According to PET-MAD-S 1.6+D3(BJ) (machine-learned potential), Na$_{4}$ZnAs$_{2}$ in R$\bar{3}$m has a c$_{44}$ of 2.33 GPa and a Poisson's ratio ν$_{H}$ in the Hill approximation of 0.341.
According to PBEsol, Al5BNP3As2 in Pm (+1% biaxial strain in the (100) plane) has a strain energy per atom of 1.935 meV/atom and a mean in-plane stress σ$_{∥}$ (positive = tensile) of 1.777 GPa.
At the HSE06 level, CsKSeF6 in P312 shows an E$_{f}$ of -2.3 eV/atom.
At the r²SCAN level, Sr$_{2}$PdAuIn$_{4}$ in Amm2 shows an electronic density of states near the Fermi level (within about 0.2 eV) of 0.390 states/eV per atom.
At the r²SCAN level, Y$_{2}$NiAl$_{4}$Ge$_{2}$ in I4/mmm (-1.2% biaxial strain parallel to (110)) shows an out-of-plane strain ε$_{⊥}$ for the (110) orientation of 0.563 %.
According to PET-OMat-S (machine-learned potential), Ba5SnS6 in C2/m has an incompressibility of 41 GPa.
At the MVS level, TiTaRe$_{3}$ in Fmm2 (at 5 GPa) shows an electronic density of states near the Fermi level (within about 0.2 eV) of 0.497 states/eV per atom.
At the CHGNet 0.3.0 (machine-learned potential) level, Hf$_{2}$Ti$_{3}$CN$_{4}$ in I4mm (-1% biaxial strain parallel to (110)) shows an average volume per atom of 11 Å³/atom.
At the r²SCAN level, MoRu$_{3}$Si$_{2}$ in P4/mmm shows a unit cell dimension a of 2.875 Å, a lattice parameter c of 9.508 Å, a density of 9.624 g cm⁻³ and a ⟨d$_{NN}$⟩ of 2.523 Å.
At the TM level, Na$_{3}$SF in Pm$\bar{3}$m shows an average volume per atom of 17 Å³/atom.
According to PBEsol, SrPbMgH$_{6}$ in P3m1 (remark: without LO-TO splitting) has a highest-frequency Γ mode without LO–TO splitting of 1288 cm-1.
At the r²SCAN+D3(BJ) level, ordered GaTe$_{0.25}$S$_{0.75}$ in Pm (+3.38% shear, axes [100] and [010]) shows a hole effective mass (harmonic mean over directions) of 0.431 m_0, a strain energy per atom of 3.233 meV/atom and a tangential stress of 1.275 GPa.
At the HSE06 level, MoO$_{3}$-II in P2$_{1}$/m shows a calculated bandgap of 3.2 eV. When MoO3 (Pnma) is measured, the band gap is 2.8 eV (powder, diffuse reflectance).
According to HISS, CaNiSi$_{2}$ in Cmcm has a lowest ω$_{opt}$(Γ) (< 0 if imaginary) of 119.0 cm-1.
At the TM level, SnGe$_{2}$C$_{4}$Si in I$\bar{4}$ shows a calculated bandgap of 1.5 eV.
At the PBEsol level, MgRh$_{4}$Ga$_{3}$ in R$\bar{3}$m (at 8 GPa) shows a calculated bandgap of 0.0 eV.